Relaxed structures from a DFT study of Re on C's site in C (Fd-3m)

They can include metastable forms, forms that only their symmetry keeps from distorting, and reference structures, such as a clean host or a free molecule. Many lattices were held, and may come from another functional.

A supercell with the defect (63 C and 1 Re atoms, charge +1, net moment 2 μB), relaxed in r2SCAN:
64
Lattice="0 0 7.1222 0 -7.1222 0 7.1222 0 0" pbc="T T T"
Re 0.445 -6.677 0.445
C 4.006 -6.677 0.445
C 2.271 -4.851 0.432
C 0.445 -3.116 0.445
C 4.006 -3.116 0.445
C 5.741 -1.381 0.432
C 5.741 -4.851 0.458
C 2.271 -1.381 0.458
C 3.126 -5.787 1.335
C 1.335 -3.996 1.335
C 4.87 -3.98 1.336
C 3.142 -2.252 1.336
C 6.677 -2.236 1.335
C 4.886 -0.445 1.335
C 6.502 -5.612 1.511
C 1.51 -0.62 1.511
C 4 -4.892 2.23
C 2.23 -3.123 2.23
C 5.782 -3.11 2.23
C 4.012 -1.34 2.23
C 2.271 -6.69 2.271
C 5.741 -6.665 2.271
C 0.432 -4.851 2.271
C 0.458 -1.381 2.271
C 1.335 -5.787 3.127
C 4.87 -5.786 3.142
C 3.115 -4.008 3.115
C 6.676 -3.98 3.142
C 1.336 -2.252 3.142
C 4.897 -2.225 3.115
C 3.142 -0.446 3.142
C 6.677 -0.445 3.127
C 0.445 -6.677 4.006
C 4.006 -6.677 4.006
C 2.23 -4.892 4
C 5.782 -4.892 4.013
C 0.445 -3.116 4.006
C 4.006 -3.116 4.006
C 2.23 -1.34 4.013
C 5.782 -1.34 4
C 3.142 -5.786 4.87
C 6.677 -5.787 4.886
C 1.336 -3.98 4.87
C 4.897 -4.008 4.898
C 6.676 -2.252 4.87
C 3.115 -2.225 4.898
C 1.335 -0.445 4.886
C 4.87 -0.446 4.87
C 2.271 -6.665 5.741
C 5.741 -6.69 5.741
C 0.458 -4.851 5.741
C 0.432 -1.381 5.741
C 4.012 -4.892 5.782
C 2.23 -3.11 5.782
C 5.782 -3.123 5.782
C 4 -1.34 5.782
C 1.51 -5.612 6.502
C 6.502 -0.62 6.502
C 4.886 -5.787 6.677
C 3.142 -3.98 6.677
C 6.677 -3.996 6.677
C 4.87 -2.252 6.677
C 1.335 -2.236 6.677
C 3.126 -0.445 6.677

A supercell with the defect (215 C and 1 Re atoms, charge +1, net moment 2 μB), relaxed in r2SCAN:
216
Lattice="0 0 10.6834 0 -10.6834 0 10.6834 0 0" pbc="T T T"
Re 0.449 -10.242 0.441
C 4.017 -10.238 0.445
C 7.556 -10.238 0.445
C 5.787 -8.454 0.445
C 2.279 -8.404 0.432
C 0.445 -6.666 0.445
C 4.025 -6.658 0.443
C 7.549 -6.658 0.447
C 2.229 -4.897 0.445
C 5.787 -4.897 0.445
C 9.344 -4.897 0.445
C 0.445 -3.127 0.445
C 4.025 -3.135 0.447
C 7.548 -3.135 0.443
C 9.295 -1.388 0.432
C 5.787 -1.339 0.445
C 9.295 -8.405 0.459
C 2.279 -1.389 0.459
C 3.135 -9.348 1.336
C 6.671 -9.345 1.339
C 4.901 -7.562 1.336
C 1.335 -7.548 1.336
C 8.419 -7.528 1.341
C 3.122 -5.782 1.337
C 6.669 -5.779 1.337
C 10.235 -5.78 1.339
C 1.339 -4.012 1.339
C 4.905 -4.015 1.337
C 8.452 -4.011 1.336
C 3.155 -2.265 1.341
C 6.672 -2.231 1.337
C 10.238 -2.245 1.336
C 4.903 -0.448 1.339
C 8.438 -0.445 1.336
C 10.062 -9.172 1.512
C 1.515 -0.625 1.517
C 5.787 -10.238 2.229
C 4.013 -8.455 2.229
C 7.55 -8.449 2.235
C 2.229 -6.671 2.229
C 5.785 -6.673 2.229
C 9.339 -6.659 2.235
C 0.445 -4.897 2.229
C 4.011 -4.899 2.229
C 7.563 -4.895 2.229
C 2.235 -3.134 2.235
C 5.789 -3.12 2.229
C 9.345 -3.123 2.229
C 4.024 -1.345 2.235
C 7.561 -1.339 2.229
C 2.279 -10.251 2.279
C 9.295 -10.224 2.278
C 0.431 -8.405 2.278
C 0.458 -1.388 2.279
C 1.335 -9.347 3.135
C 4.901 -9.347 3.122
C 3.117 -7.566 3.117
C 6.669 -7.561 3.122
C 1.336 -5.782 3.122
C 4.897 -5.787 3.118
C 8.452 -5.779 3.122
C 3.122 -4.014 3.122
C 6.677 -4.006 3.118
C 10.237 -4.011 3.122
C 4.904 -2.232 3.122
C 8.457 -2.226 3.117
C 6.672 -0.446 3.122
C 10.237 -0.445 3.135
C 8.419 -9.343 3.155
C 10.233 -7.528 3.155
C 1.341 -2.265 3.156
C 3.156 -0.451 3.156
C 0.445 -10.238 4.017
C 4.025 -10.24 4.025
C 7.549 -10.237 4.025
C 2.229 -8.455 4.013
C 5.785 -8.455 4.01
C 9.339 -8.449 4.024
C 0.443 -6.658 4.025
C 4.007 -6.676 4.007
C 7.564 -6.674 4.01
C 2.229 -4.899 4.01
C 5.787 -4.897 4.008
C 9.345 -4.895 4.01
C 0.447 -3.135 4.025
C 4.01 -3.12 4.01
C 7.567 -3.117 4.007
C 2.235 -1.345 4.024
C 5.789 -1.339 4.01
C 9.345 -1.339 4.013
C 3.122 -9.347 4.901
C 6.669 -9.347 4.905
C 10.235 -9.345 4.903
C 1.336 -7.562 4.901
C 4.897 -7.565 4.897
C 8.452 -7.561 4.904
C 3.118 -5.787 4.897
C 6.676 -5.785 4.898
C 10.237 -5.779 4.905
C 1.337 -4.015 4.905
C 4.898 -4.008 4.898
C 8.456 -4.006 4.897
C 3.122 -2.232 4.905
C 6.677 -2.228 4.897
C 10.237 -2.231 4.901
C 1.338 -0.448 4.903
C 4.905 -0.446 4.905
C 8.452 -0.446 4.901
C 2.229 -10.238 5.787
C 5.787 -10.238 5.787
C 9.344 -10.238 5.787
C 0.445 -8.454 5.787
C 4.011 -8.455 5.785
C 7.563 -8.455 5.789
C 2.229 -6.673 5.785
C 5.787 -6.675 5.787
C 9.345 -6.673 5.789
C 0.445 -4.897 5.787
C 4.008 -4.897 5.787
C 7.566 -4.897 5.787
C 2.229 -3.12 5.789
C 5.787 -3.118 5.787
C 9.345 -3.12 5.785
C 0.445 -1.339 5.787
C 4.011 -1.339 5.789
C 7.563 -1.339 5.785
C 1.339 -9.345 6.671
C 4.905 -9.347 6.669
C 8.452 -9.347 6.673
C 3.122 -7.561 6.669
C 6.677 -7.565 6.677
C 10.237 -7.562 6.673
C 1.337 -5.778 6.669
C 4.898 -5.785 6.676
C 8.456 -5.787 6.677
C 3.118 -4.006 6.677
C 6.675 -4.008 6.676
C 10.237 -4.015 6.669
C 1.336 -2.231 6.673
C 4.896 -2.228 6.677
C 8.452 -2.232 6.669
C 3.122 -0.446 6.673
C 6.669 -0.446 6.669
C 10.235 -0.448 6.671
C 4.025 -10.237 7.548
C 7.548 -10.24 7.548
C 2.235 -8.449 7.549
C 0.447 -6.658 7.548
C 0.443 -3.135 7.548
C 9.339 -1.345 7.549
C 0.445 -10.238 7.556
C 5.789 -8.455 7.563
C 9.345 -8.455 7.561
C 4.01 -6.674 7.564
C 7.567 -6.676 7.566
C 2.229 -4.894 7.563
C 5.787 -4.897 7.566
C 9.345 -4.899 7.563
C 4.007 -3.117 7.566
C 7.564 -3.12 7.564
C 2.229 -1.339 7.561
C 5.785 -1.339 7.563
C 3.155 -9.343 8.418
C 10.238 -9.348 8.439
C 1.341 -7.527 8.418
C 10.233 -2.265 8.418
C 8.418 -0.451 8.418
C 1.335 -0.445 8.438
C 6.672 -9.347 8.452
C 4.904 -7.561 8.452
C 8.457 -7.566 8.457
C 3.122 -5.779 8.452
C 6.677 -5.787 8.456
C 10.237 -5.782 8.452
C 1.336 -4.011 8.452
C 4.896 -4.006 8.456
C 8.452 -4.014 8.452
C 3.117 -2.226 8.457
C 6.669 -2.232 8.452
C 4.901 -0.446 8.452
C 9.295 -10.251 9.295
C 2.279 -10.224 9.295
C 5.787 -10.238 9.344
C 7.561 -8.455 9.345
C 0.458 -8.404 9.295
C 4.024 -8.449 9.339
C 2.235 -6.659 9.339
C 5.789 -6.673 9.345
C 9.345 -6.671 9.345
C 0.445 -4.897 9.344
C 4.011 -4.894 9.345
C 7.563 -4.899 9.345
C 2.229 -3.122 9.345
C 5.785 -3.12 9.345
C 9.339 -3.134 9.339
C 0.431 -1.389 9.295
C 4.013 -1.339 9.345
C 7.549 -1.345 9.339
C 1.515 -9.166 10.059
C 10.056 -0.625 10.059
C 4.903 -9.345 10.235
C 8.438 -9.347 10.238
C 6.672 -7.562 10.238
C 3.156 -7.527 10.233
C 10.237 -7.548 10.238
C 1.338 -5.78 10.235
C 4.905 -5.778 10.237
C 8.452 -5.782 10.238
C 3.122 -4.011 10.238
C 6.669 -4.015 10.237
C 10.235 -4.012 10.235
C 8.418 -2.265 10.233
C 1.335 -2.245 10.238
C 4.901 -2.231 10.238
C 3.135 -0.445 10.238
C 6.671 -0.448 10.235

A supercell with the defect (63 C and 1 Re atoms, charge +1, net moment 2 μB), relaxed in HSE06 with r2SCAN's correction to the forces for the k-mesh:
64
Lattice="0 0 7.0868 0 -7.0868 0 7.0868 0 0" pbc="T T T"
Re 0.445 -6.646 0.441
C 3.987 -6.645 0.442
C 2.261 -4.827 0.431
C 0.444 -3.101 0.442
C 3.987 -3.101 0.443
C 5.713 -1.375 0.431
C 5.713 -4.828 0.453
C 2.261 -1.375 0.454
C 3.11 -5.757 1.33
C 1.328 -3.975 1.33
C 4.845 -3.959 1.33
C 3.126 -2.24 1.33
C 6.643 -2.224 1.33
C 4.861 -0.442 1.33
C 6.468 -5.582 1.505
C 1.504 -0.618 1.506
C 3.982 -4.869 2.218
C 2.22 -3.107 2.218
C 5.754 -3.096 2.218
C 3.993 -1.334 2.218
C 2.261 -6.655 2.26
C 5.713 -6.633 2.259
C 0.433 -4.828 2.259
C 0.454 -1.375 2.26
C 1.328 -5.757 3.111
C 4.845 -5.757 3.127
C 3.099 -3.986 3.1
C 6.642 -3.959 3.127
C 1.329 -2.24 3.128
C 4.872 -2.213 3.1
C 3.126 -0.443 3.128
C 6.643 -0.442 3.111
C 0.444 -6.645 3.986
C 3.987 -6.644 3.985
C 2.22 -4.869 3.98
C 5.754 -4.869 3.991
C 0.443 -3.101 3.985
C 3.987 -3.101 3.986
C 2.22 -1.334 3.991
C 5.754 -1.334 3.98
C 3.126 -5.756 4.847
C 1.329 -3.959 4.847
C 6.642 -2.24 4.847
C 4.845 -0.443 4.847
C 6.643 -5.757 4.863
C 4.872 -3.986 4.874
C 3.099 -2.213 4.874
C 1.328 -0.442 4.863
C 5.713 -6.655 5.712
C 2.261 -6.633 5.712
C 0.454 -4.827 5.712
C 0.432 -1.375 5.712
C 3.993 -4.869 5.753
C 2.22 -3.095 5.753
C 5.754 -3.107 5.753
C 3.981 -1.334 5.753
C 1.504 -5.581 6.469
C 6.467 -0.618 6.469
C 4.861 -5.757 6.645
C 3.126 -3.959 6.643
C 6.643 -3.975 6.645
C 1.328 -2.224 6.645
C 4.845 -2.24 6.643
C 3.11 -0.442 6.645

A supercell with the defect (63 C and 1 Re atoms, charge +1, net moment 2 μB), relaxed in PBEsol with r2SCAN's correction to the forces for the k-mesh:
64
Lattice="0 0 7.1099 0 -7.1099 0 7.1099 0 0" pbc="T T T"
Re 0.446 -6.668 0.442
C 4 -6.666 0.444
C 2.268 -4.843 0.434
C 0.445 -3.111 0.444
C 4 -3.111 0.444
C 5.732 -1.38 0.434
C 5.733 -4.844 0.453
C 2.268 -1.379 0.454
C 3.12 -5.776 1.334
C 1.333 -3.988 1.334
C 4.861 -3.972 1.335
C 3.136 -2.247 1.336
C 6.665 -2.231 1.334
C 4.877 -0.444 1.334
C 6.488 -5.599 1.511
C 1.511 -0.622 1.514
C 3.994 -4.884 2.225
C 2.227 -3.117 2.226
C 5.773 -3.106 2.225
C 4.006 -1.338 2.226
C 2.268 -6.676 2.267
C 5.732 -6.657 2.266
C 0.436 -4.844 2.266
C 0.455 -1.38 2.267
C 1.333 -5.776 3.122
C 4.861 -5.775 3.138
C 3.109 -3.999 3.111
C 6.663 -3.972 3.138
C 1.334 -2.248 3.138
C 4.888 -2.22 3.111
C 3.136 -0.445 3.138
C 6.665 -0.444 3.122
C 0.445 -6.666 3.999
C 4 -6.666 3.999
C 2.227 -4.884 3.993
C 5.773 -4.884 4.004
C 0.445 -3.111 3.999
C 4 -3.111 3.999
C 2.227 -1.338 4.004
C 5.773 -1.339 3.993
C 3.136 -5.774 4.863
C 6.665 -5.776 4.879
C 1.334 -3.972 4.862
C 4.888 -3.999 4.89
C 3.109 -2.22 4.89
C 6.663 -2.247 4.863
C 1.332 -0.443 4.879
C 4.861 -0.445 4.862
C 2.268 -6.656 5.731
C 5.732 -6.676 5.73
C 0.455 -4.843 5.73
C 0.435 -1.379 5.731
C 4.006 -4.884 5.771
C 2.227 -3.105 5.772
C 5.773 -3.117 5.771
C 3.994 -1.338 5.772
C 1.511 -5.596 6.488
C 6.485 -0.622 6.488
C 4.877 -5.776 6.666
C 3.136 -3.972 6.665
C 6.665 -3.988 6.666
C 1.332 -2.231 6.667
C 4.861 -2.248 6.665
C 3.12 -0.443 6.667
